Simulation summary

[r2SCAN] CoVSi [F-43m] (remark: doubtful: it includes the strain energy of another functional's geometry): formation energy per atom = -0.54 eV atom⁻¹
[PBE+U] Cr4InTlO9 [C2/m]: net magnetic moment μ = 0.73 μB per atom
[PET-OMat-S (machine-learned potential)] Bi2AuAgBa2 [P-6m2], -3% strain along [0001], no Poisson relaxation (remark: without LO-TO splitting): ω_max(Γ) = 119 cm-1
[HSE06] HfZrPbSrO6 [I-4], at the lattice parameters of SrPbZrTiO6: calculated band gap E_g = 4.59 eV
[PBE] HfZrPb2O6 [Pmm2], +1.6% strain along [001], no Poisson relaxation: m_e* = 0.34 mₑ
[PET-OMat-S (machine-learned potential)] spinel Cr2ZnSe4: formation energy per atom = -0.60 eV atom⁻¹
[PBEsol] Co3RuSi4 [R3], +1% axial strain in the [1-100] direction: net magnetic moment μ = 0.10 μB per atom
[PBE+D2] Al4N3As [Amm2]: density of states N(E) averaged over approximately E_F ± 0.2 eV = 0.096 states/eV per atom
[GLLB-SC] Na2GeO3 (sodium germanate) [Cmc2_1], -1.5% biaxial strain parallel to (001): m_e* = 0.55 mₑ
[PBE] HfO2 (hafnia) [C2/m] (remark: doubtful: it includes the strain energy of another functional's geometry): formation energy per atom = -3.40 eV atom⁻¹; vs experiment: HfO2 (monoclinic, P21/c): formation enthalpy = -1113 kJ/mol (298 K)
[PBEsol] Mo2WNb [Fm-3m]: formation energy per atom = -0.11 eV atom⁻¹
[PBE] BiAlSc2O6 [R3], R3-type order, 88% pairs of dissimilar atoms (remark: doubtful: it includes the strain energy of another functional's geometry): formation energy per atom = -2.71 eV atom⁻¹
[PET-OMAD-S (machine-learned potential)] NaCO2 [P2_1/c], +0.5% axial strain in the [010] direction: V/N = 11.9 Å^3/atom; vs experiment: unstrained NaCO2 (P21/c): volume = 11.71 Å³/atom (140 K, diffraction)
[HSE06] CdHgSSe [P3m1], +1.6% uniaxial strain along [0001], other dimensions held: calculated band gap E_g = 0.47 eV
[PBE] IrO2 (iridium dioxide) [Fm-3m], at the lattice parameters of HfO2: net magnetic moment μ = 0.00 μB per atom
[LDA] SbB5N6 [P-6m2] (remark: doubtful: it includes the strain energy of another functional's geometry): formation energy per atom = 0.31 eV atom⁻¹
[PET-OMAD-S (machine-learned potential)] TlScS2 [P6_3/mmc], -1% biaxial strain parallel to (10-10): V/N = 21.9 Å^3/atom
[HSEsol] B2NP [P3m1]: calculated band gap E_g = 1.13 eV
[PBEsol] Pb2ZrSnO6 [Cm]: hole conductivity effective mass (directional harmonic mean) = 0.658 mₑ
[rev-vdW-DF2] Al6NbTi [C2/m]: V/N = 15.9 Å^3/atom
[PBEsol] BaCaNb2O6 [Amm2]: V/N = 13.1 Å^3/atom
[PBE] SnRb2O2 [P2_12_12_1] (remark: without LO-TO splitting): ω_max(Γ) = 571 cm-1
[optB88-vdW] MnCoAlSi [F-43m], -0.75% uniaxial strain along [111] (remark: doubtful): density of states N(E) averaged over approximately E_F ± 0.2 eV = 0.680 states/eV per atom
[WC] SrAl2 [Fd-3m], on the lattice of BaAl2: density of states N(E) averaged over approximately E_F ± 0.2 eV = 0.541 states/eV per atom
[MACE-MPA-0 (machine-learned potential)] cubic barium fluoride [Fm-3m], -2% biaxial strain parallel to (110): strain energy = 4.670 meV/atom, average in-plane stress (tensile positive) = -1.814 GPa
[GLLB-SC] Al2In3BN6 [P31m]: calculated direct band gap = 1.725 eV
[r2SCAN] FeB-type titanium monosilicide [Pnma]: a-axis lattice constant = 6.509 Å, unit-cell parameter b = 3.634 Å, unit-cell parameter c = 4.991 Å, theoretical density = 4.273 g/cc, average nearest-neighbor distance = 2.477 Å, minimum first-shell distance around Si = 2.390 Å; vs experiment: a = 6.55, b = 3.64, c = 4.99 Å (published cell of synthetic TiSi, on the paper's own axes), density = 4.34 g/cm³ (orthorhombic, printed as specific gravity)
[r2SCAN] Ag (elemental silver): mean carrier speed at the Fermi energy = 14.65 10⁵ m/s, Voigt–Reuss–Hill shear modulus = 30.47 GPa, Hill-averaged Young's modulus = 83.34 GPa, second-order elastic constant C11 = 126.5 GPa, second-order elastic constant C12 = 94.12 GPa, second-order elastic constant C44 = 46.48 GPa; vs experiment: shear modulus = 29 GPa (fcc), Young's modulus = 75 GPa (annealed), C11 = 124 GPa (A1, single crystal, 298 K, adiabatic), C12 = 92 GPa (cubic, 298 K), C44 = 43.7 GPa (single crystal, 293 K, isothermal)
[PBEsol] CuAl2O4 [Fd-3m]: density of states N(E) averaged over approximately E_F ± 0.4 eV = 0.480 states/eV per atom, spin polarization around the Fermi energy = -72.12 %, largest single-site spin moment (m_max) = 0.628 μ_B
[PBEsol] Sn8AuPd [C222]: V/N = 24.2 Å^3/atom
[r²SCAN+rVV10] EuGeN2 [P3m1], at the lattice parameters of EuSnN2 (remark: doubtful): density of states N(E) averaged over approximately E_F ± 0.2 eV = 0.738 states/eV per atom, spin polarization around the Fermi energy = 84.14 %
[PET-MAD-S 1.6+D3(BJ) (machine-learned potential)] 2H-gallium(III) arsenide: Voigt–Reuss–Hill shear modulus = 40.84 GPa, Hill-averaged Young's modulus = 101.6 GPa, second-order elastic constant C11 = 126.1 GPa, second-order elastic constant C12 = 43.41 GPa, second-order elastic constant C13 = 27.36 GPa, second-order elastic constant C33 = 147.6 GPa; vs experiment: GaAs (F-43m): Young's modulus = 119 GPa (single crystal); GaAs (phase not stated): shear modulus = 46.6 GPa (isotropic average)